{"formula": "Ti2SnPb3O9", "sg": "No. 8", "xc": "LDA", "calculated bandgap [eV]": 2.24}
{"formula": "Al3InSc2N6", "sg": "No. 38", "case": "+2% isotropic strain within the (001) plane", "xc": "PBEsol", "calculated bandgap [eV]": 0.77}
{"formula": "cesium nickel chloride", "sg": "No. 194", "case": "-1.2% uniaxial strain parallel to [0001]", "xc": "r2SCAN", "calculated bandgap [eV]": 2.25, "expt.": "unstrained CsNiCl3 (P63/mmc): optical gap = 3.51 eV (powder, diffuse reflectance)"}
{"formula": "InGa2PBi2", "sg": "No. 119", "case": "+3% isotropic strain within the (001) plane", "xc": "rev-vdW-DF2", "calculated bandgap [eV]": 0.00}
{"formula": "ordered Hf0.5Ti0.5Si2", "sg": "No. 38", "case": "+1.5% [100] uniaxial strain, lateral dimensions fixed", "xc": "revPBE", "calculated bandgap [eV]": 0.00}
{"formula": "Ti2N2ClBr", "sg": "Pmm2", "xc": "optB88-vdW", "calculated bandgap [eV]": 0.65}
{"formula": "WAsBr", "case": "sheet, in-plane εxx = εyy = +2%", "xc": "PBEsol", "calculated bandgap [eV]": 0.81}
{"formula": "Al6CoRhRu4", "sg": "No. 99", "case": "+1.5% isotropic strain within the (001) plane", "xc": "PBE", "calculated bandgap [eV]": 0.00}